Computed values

BiTaTe4 [#166]
functional: r2SCAN
remark: doubtful: it includes the strain energy of another functional's geometry
formation energy: -0.13 eV per atom

K3Na2Br5 [I4/mmm]
functional: PBE
formation energy: -1.73 eV per atom

In3ClBr2 [P-6m2]
functional: LDA
formation energy: -0.84 eV per atom

HfSe2 [#194]
functional: PBE+SOC
remark: doubtful: it includes the strain energy of another functional's geometry
formation energy: -1.15 eV per atom

Hg3SSe2 [#44]
functional: PET-MAD-S 1.6 (machine-learned potential)
formation energy: -0.25 eV per atom

Ti2SnO6 [C222]
functional: MACE-MPA-0+D3(BJ) (machine-learned potential)
formation energy: -2.54 eV per atom

IrPdSi2 [Pmn21]
functional: LDA
remark: doubtful: it includes the strain energy of another functional's geometry
formation energy: -0.68 eV per atom

ordered In0.75Ga0.25Te [#97]
functional: MS2
remark: doubtful: it includes the strain energy of another functional's geometry
formation energy: -0.22 eV per atom

CuSe [#131]
functional: r2SCAN
remark: doubtful: it includes the strain energy of another functional's geometry
formation energy: -0.13 eV per atom
experimental value: CuSe (P63/mmc): formation enthalpy -39.5 kJ/mol (298 K)

Rb2TaNbO6 [P4/mmm]
functional: PBE
remark: doubtful: it includes the strain energy of another functional's geometry
formation energy: -2.46 eV per atom

Ag4Cr3CoO8 [#12]
functional: PBE+U
formation energy: -1.52 eV per atom

Hg2BeSeTe2 [#119]
functional: rSCAN
remark: doubtful: it includes the strain energy of another functional's geometry
formation energy: -0.29 eV per atom

In2BN3 [#156]
functional: PET-OMat-S (machine-learned potential)
formation energy: 0.21 eV per atom

HfSnSe4 [R-3m]
functional: LDA
remark: doubtful: it includes the strain energy of another functional's geometry
formation energy: -0.62 eV per atom

NbTaTi2Si4 [#25]
functional: PET-MAD-S 1.6 (machine-learned potential)
formation energy: -0.41 eV per atom

Cd2HfSnO6 [#123]
functional: MACE-MPA-0 (machine-learned potential)
formation energy: -1.85 eV per atom

In2GaN3 [Cmc21]
functional: PET-OMat-S+D3(BJ) (machine-learned potential)
formation energy: -0.23 eV per atom

PtAgCu2 [#123]
functional: PBEsol
formation energy: -0.06 eV per atom

HfVO4 [#7]
functional: PBE
remark: doubtful: it includes the strain energy of another functional's geometry
formation energy: -3.04 eV per atom

Ge2Ga2Se5 [P-3m1]
functional: optB88-vdW
formation energy: -0.40 eV per atom

Cu2Ga2Se3Te [#160]
functional: PBE+D3(BJ)
formation energy: -0.10 eV per atom

ordered Cd0.5Zn0.5O [#123]
functional: rev-vdW-DF2
formation energy: -1.08 eV per atom

TiNi [#129]
functional: vdW-DF2
remark: doubtful: it includes the strain energy of another functional's geometry
formation energy: -0.27 eV per atom
experimental value: TiNi (Pm-3m): formation enthalpy -62.19 kJ/mol (solution calorimetry in liquid Al)

Rb2PbCdCl6 [#123]
functional: r2SCAN
remark: doubtful: it includes the strain energy of another functional's geometry
formation energy: -1.70 eV per atom